DFT results

LuNiC2 (space group Amm2) | MS2 | lattice parameter along the a axis 3.447 Å | lattice parameter b 4.417 Å | unit-cell edge length c 5.973 Å; vs measured: a = 3.447, b = 4.473, c = 5.979 Å (orthorhombic CeNiC2-type, Amm2 setting, powder XRD, on the paper's own axes)